Calculated properties

formula  symmetry  system  method  result  experiment
Cs2SnI6  Fm-3m  (111) surface, 20.9 Å film  PBE0@PBE  valence band maximum below the vacuum level 6.79 eV  Cs2SnI6 (Fm-3m): ionisation energy 5.94 eV (powder, 300 K, UPS)
Fe2PBr  P4mm  sheet, 1 layer  rev-vdW-DF2  density of states N(E) averaged over approximately E$_{F}$ ± 0.2 eV 0.689 states/eV per atom; spin polarization around the Fermi energy -3.59 %; highest spin magnetic moment among all atomic sites 2.314 μ_B  -
monoclinic InGa$_{2}$AlP$_{4}$(010) surface  No. 8  7.8 Å film  DFT (PBEsol)  average nearest-neighbor distance ⟨d$_{NN}$⟩ 2.349 Å; distance between the top and bottom atomic planes of the slab 6.541 Å; shortest interatomic contact 2.294 Å  -
orthorhombic NbMo$_{2}$(100) surface  No. 69  4.8 Å film  DFT (PBEsol)  average nearest-neighbor distance ⟨d$_{NN}$⟩ 2.518 Å; distance between the top and bottom atomic planes of the slab 3.011 Å; shortest interatomic contact 2.467 Å  -
monoclinic SnZnSi$_{2}$O$_{6}$(001) surface  No. 15  7.7 Å film  DFT (r2SCAN)  surface formation energy 0.84 J/m2  -
α-quartz SiO2  P3221  (0001) surface, 9.1 Å film  HSEsol  valence band maximum below the vacuum level 9.66 eV  SiO2 (amorphous): ionisation energy 9.4 eV
O3-KCrS$_{2}$(11-20) surface  -  7.2 Å film  DFT-LDA  total magnetic moment per atom 0.75 μB/atom  -
orthorhombic SrHfO$_{3}$(100) surface  No. 62  8.6 Å film  DFT (PBEsol)  average nearest-neighbor distance ⟨d$_{NN}$⟩ 2.097 Å; distance between the top and bottom atomic planes of the slab 7.595 Å; shortest interatomic contact 1.921 Å  -